KI [Pm-3m], (110) surface, 9.2 Å film by PBE+SOC → calculated min. direct gap 2.975 eV [experiment: bulk KI (Fm-3m): band gap 6.3 eV (direct)]
Na2S [Pnma], (010) face, 4.3 Å thick film by HSE06 → calculated min. direct gap 2.388 eV
perovskite NaSbO3 [Pnma], (100) face, 11.0 Å thick film by HSE06@PBE → calculated min. direct gap 2.535 eV [experiment: bulk NaSbO3 (ilmenite, R-3): band gap 3.6 eV]
moganite (SiO2) [C2/c], (001) surface, 3.4 Å film by HSE06@PBE → calculated min. direct gap 6.735 eV [experiment: bulk SiO2 (P42/mnm): optical gap 8.75 eV (single crystal, 290 K, optical absorption threshold)]
Ga2AlP3 [Imm2], (100) face, 3.9 Å thick film by HSE06@PBE → calculated min. direct gap 2.956 eV
BiSbTe3 [C2/m], two-dimensional crystal, number of layers: 2 by r2SCAN+rVV10 → calculated min. direct gap 0.599 eV
antifluorite Na2Se [Fm-3m], (110) surface, 19.3 Å film by MS2 → calculated min. direct gap 2.559 eV
SrCaO2 [P-6m2], (11-20) face, 3.4 Å thick film by HSE06+D3(BJ) → calculated min. direct gap 1.553 eV
ZrSiO4 [I4_1/amd], (110) face, 7.0 Å thick film by RPBE → calculated min. direct gap 4.098 eV
α-GeSe [Pnma], sheet, 3 layers by HSE06@PBE → calculated min. direct gap 1.389 eV [experiment: GeSe (Pnma): smallest direct gap 1.52 eV (nanostructure, 4 layers, diffuse reflectance)]
TiSiO4 [Cmmm], (100) face, 15.6 Å thick film by revTPSS → calculated min. direct gap 1.072 eV
β-Ga2O3 by PBE → calculated min. direct gap 2.319 eV [experiment: smallest direct gap 4.9 eV (β, ARPES)]